{"formula": "Cd1 Hg3 Te4", "sg": "P-4m2, no. 115", "case": "Va_{Hg}× (site 2 of 2), 32-atom simulation cell", "xc": "hybrid DFT (HSE06)", "remark": "doubtful: the run may have ended in a false, metastable or unconverged electronic or spin state", "theoretical widest gap near the Fermi level [eV]": 0.520, "theoretical gap between filled and empty levels [eV]": 0.000}
{"formula": "beta-Al2TiO5", "sg": "Cmcm, no. 63", "case": "Cr_{Al}, 8.33% Cr doping", "xc": "hybrid DFT (HSE06)", "theoretical widest gap near the Fermi level [eV]": 3.866, "theoretical gap between filled and empty levels [eV]": 3.866, "net spin moment of the cell [μB]": 3, "largest spin moment on one atom [μB]": 2.534}
{"formula": "Li1 P1 Sr1", "sg": "P-6m2, no. 187", "case": "Lu_{Sr}, substituted fraction x = 1/8", "xc": "DFT (r2SCAN)", "theoretical widest gap near the Fermi level [eV]": 0.513, "theoretical gap between filled and empty levels [eV]": 0.000}
{"formula": "Sc3MoO6", "sg": "R-3", "case": "La substituting for Sc, 1 in 12", "xc": "hybrid DFT (HSE06)", "theoretical widest gap near the Fermi level [eV]": 2.678, "theoretical gap between filled and empty levels [eV]": 2.678, "net spin moment of the cell [μB]": 12, "largest spin moment on one atom [μB]": 1.912}
{"formula": "β-BiTaO4", "case": "As_{Ta} (site 2 of 2), 25% As doping", "xc": "hybrid DFT (HSE06)", "theoretical widest gap near the Fermi level [eV]": 4.309, "theoretical gap between filled and empty levels [eV]": 4.309, "experiment": "undoped BiTaO4 (P-1): band gap = 3.06 eV (powder, UV-vis diffuse reflectance)"}
{"formula": "Cd2 Te7 Zn5", "sg": "P1, no. 1", "case": "Bi_{Te} (site 7 of 7), substituted fraction x = 1/14", "xc": "hybrid DFT (HSE06)", "theoretical widest gap near the Fermi level [eV]": 1.402, "theoretical gap between filled and empty levels [eV]": 0.000}
{"formula": "Ga7AlAs7Sb", "sg": "R3m", "xc": "hybrid DFT (HSE06)", "theoretical widest gap near the Fermi level [eV]": 0.525, "theoretical gap between filled and empty levels [eV]": 0.525}
{"formula": "delafossite CuInO2", "sg": "R-3m, no. 166", "case": "Nb_{In}, 25% Nb doping", "xc": "hybrid DFT (HSE06)", "remark": "doubtful: the moment doesn't fit the electron count, so bands are partly filled on this k-mesh", "theoretical widest gap near the Fermi level [eV]": 1.013, "theoretical gap between filled and empty levels [eV]": 0.000, "net spin moment of the cell [μB]": 1.778, "largest spin moment on one atom [μB]": 1.281}
{"formula": "Hf1 K2 Pb1 Se4", "sg": "P2/m, no. 10", "case": "Va_{Pb}×, 32-atom simulation cell", "xc": "hybrid DFT (HSE06)", "theoretical widest gap near the Fermi level [eV]": 1.292, "theoretical gap between filled and empty levels [eV]": 0.117}
{"formula": "ilmenite-type MgTiO3", "xc": "hybrid DFT (HSE06)", "theoretical widest gap near the Fermi level [eV]": 5.301, "theoretical gap between filled and empty levels [eV]": 5.301, "experiment": "band gap = 3.7 eV (298 K)"}
{"formula": "MgPb3S4", "sg": "R-3m", "xc": "LAK", "theoretical widest gap near the Fermi level [eV]": 1.010, "theoretical gap between filled and empty levels [eV]": 1.010}
{"formula": "Al1 Ga5 N2 P4", "sg": "Cm, no. 8", "xc": "HSE03", "theoretical widest gap near the Fermi level [eV]": 0.979, "theoretical gap between filled and empty levels [eV]": 0.979}
{"formula": "Cd3ZnS4", "sg": "P3m1", "case": "Te substituting for S (site 5 of 8), 1 in 24", "xc": "DFT (r2SCAN)", "theoretical widest gap near the Fermi level [eV]": 1.648, "theoretical gap between filled and empty levels [eV]": 1.648}
{"formula": "GeSi7", "sg": "R3m", "case": "neutral Si-on-Ge antisite (site 1 of 2), 48-atom cell", "xc": "DSH", "theoretical widest gap near the Fermi level [eV]": 1.102, "theoretical gap between filled and empty levels [eV]": 1.102}
{"formula": "K4 O5 Rh1", "sg": "I4, no. 79", "xc": "r²SCAN+rVV10", "theoretical widest gap near the Fermi level [eV]": 0.998, "theoretical gap between filled and empty levels [eV]": 0.998}
{"formula": "Cd1 Se6 Zn5", "sg": "C222, no. 21", "case": "Fe_{Zn} (site 1 of 3), substituted fraction x = 1/10", "xc": "hybrid DFT (HSE06)", "theoretical widest gap near the Fermi level [eV]": 2.155, "theoretical gap between filled and empty levels [eV]": 2.155, "net spin moment of the cell [μB]": 4, "largest spin moment on one atom [μB]": 3.547, "experiment": "undoped Cd1 Se6 Zn5 (alloy, F-43m): band gap = 2.43 eV (295 K, free-exciton photoluminescence)"}
{"formula": "Bi2 Ge3 O9", "sg": "P63/m, no. 176", "case": "Se_{Ge}, substituted fraction x = 1/6", "xc": "AM05", "theoretical widest gap near the Fermi level [eV]": 2.862, "theoretical gap between filled and empty levels [eV]": 2.862}
{"formula": "Al1 Ga6 N7", "sg": "Cm, no. 8", "case": "Va_{Ga}× (site 1 of 6), 28-atom simulation cell", "xc": "hybrid DFT (HSE06)", "remark": "doubtful: the moment doesn't fit the electron count, so bands are partly filled on this k-mesh", "theoretical widest gap near the Fermi level [eV]": 1.375, "theoretical gap between filled and empty levels [eV]": 0.000, "net spin moment of the cell [μB]": 2, "largest spin moment on one atom [μB]": 0.662}
{"formula": "ScAlO3 perovskite", "sg": "Pnma, no. 62", "case": "Rh_{Sc}, substituted fraction x = 1/8", "xc": "HISS", "theoretical widest gap near the Fermi level [eV]": 5.165, "theoretical gap between filled and empty levels [eV]": 5.165}
{"formula": "Al3 Ga1 N3 P1", "sg": "Amm2, no. 38", "case": "Va_{P}×, 64-atom simulation cell", "xc": "hybrid DFT (HSE06)", "theoretical widest gap near the Fermi level [eV]": 0.364, "theoretical gap between filled and empty levels [eV]": 0.364, "net spin moment of the cell [μB]": 1, "largest spin moment on one atom [μB]": 0.041}
{"formula": "Al1 H6 K2 Li1", "sg": "Fm-3m, no. 225", "case": "Sr_{K}, substituted fraction x = 1/8", "xc": "DFT-LDA", "theoretical widest gap near the Fermi level [eV]": 2.058, "theoretical gap between filled and empty levels [eV]": 0.000}
{"formula": "F6 Li2 Mg1 Mn1", "sg": "R3, no. 146", "case": "Va_{Mg}×, 40-atom simulation cell", "xc": "DFT (r2SCAN)", "theoretical widest gap near the Fermi level [eV]": 2.451, "theoretical gap between filled and empty levels [eV]": 0.000}
{"formula": "MgNiO2", "sg": "Pmmm", "case": "F substituting for O (next to 4 Mg and 2 Ni), 1 in 24", "xc": "DD-RSH-CAM", "remark": "doubtful: the moment doesn't fit the electron count, so bands are partly filled on this k-mesh", "theoretical widest gap near the Fermi level [eV]": 3.171, "theoretical gap between filled and empty levels [eV]": 0.000, "net spin moment of the cell [μB]": 0.750, "largest spin moment on one atom [μB]": 1.819}
{"formula": "Ga3 In1 S4", "sg": "R3m, no. 160", "case": "Ga_{i}×, 32-atom simulation cell", "xc": "HSE06+D3(BJ)", "theoretical widest gap near the Fermi level [eV]": 1.497, "theoretical gap between filled and empty levels [eV]": 0.000}
{"formula": "ZnTe", "sg": "P6422", "case": "Si substituting for Zn, 16.7% Si", "xc": "mTASK", "theoretical widest gap near the Fermi level [eV]": 1.135, "theoretical gap between filled and empty levels [eV]": 1.135, "experiment": "undoped ZnTe (phase not stated): band gap = 2.25 eV (direct, mainly room-temperature values)"}
{"formula": "Fr4 O5 Te1", "sg": "I4, no. 79", "case": "Ta_{Te}, substituted fraction x = 1/4", "xc": "DD-RSH-CAM", "remark": "doubtful: the cell's symmetry or starting geometry may have kept it from a lower structure", "theoretical widest gap near the Fermi level [eV]": 2.355, "theoretical gap between filled and empty levels [eV]": 2.355, "largest spin moment on one atom [μB]": 0.315}
{"formula": "corundum-type Ga2O3", "case": "Co_{Ga}, substituted fraction x = 1/16", "xc": "hybrid DFT (HSE06)", "theoretical widest gap near the Fermi level [eV]": 4.684, "theoretical gap between filled and empty levels [eV]": 4.684, "experiment": "undoped Ga2O3 (α, corundum, R-3c): band gap = 5.1 eV"}
{"formula": "Cl1 H1 Mn1 O1", "sg": "Cmc21, no. 36", "case": "Va_{O}×, 32-atom simulation cell", "xc": "hybrid DFT (HSE06)", "theoretical widest gap near the Fermi level [eV]": 4.542, "theoretical gap between filled and empty levels [eV]": 4.542, "net spin moment of the cell [μB]": 0.000, "largest spin moment on one atom [μB]": 4.453}
{"formula": "In5Ga3P4As4", "sg": "Cm", "xc": "evGW@r²SCAN", "theoretical widest gap near the Fermi level [eV]": 1.098, "theoretical gap between filled and empty levels [eV]": 1.098}
{"formula": "Al3 Ga3 In1 N7", "sg": "R3m, no. 160", "case": "Va_{Ga}× (site 2 of 3), 42-atom simulation cell", "xc": "DFT (r2SCAN)", "theoretical widest gap near the Fermi level [eV]": 0.368, "theoretical gap between filled and empty levels [eV]": 0.345}
{"formula": "Ca3 O1 Si1", "sg": "Imma, no. 74", "xc": "PBE0", "theoretical widest gap near the Fermi level [eV]": 1.068, "theoretical gap between filled and empty levels [eV]": 1.068, "experiment": "band gap = 0.87 eV (powder, diffuse reflectance)"}
{"formula": "Cr1 Cu1 O2", "sg": "C2/m, no. 12", "xc": "hybrid DFT (HSE06)", "theoretical widest gap near the Fermi level [eV]": 3.248, "theoretical gap between filled and empty levels [eV]": 3.248, "largest spin moment on one atom [μB]": 2.845, "experiment": "Cr1 Cu1 O2 (R-3m): ordered moment = 2.8 μB (single crystal, for Cr, 5 K, neutron diffraction); Cr1 Cu1 O2 (R-3m): band gap = 3.2 eV"}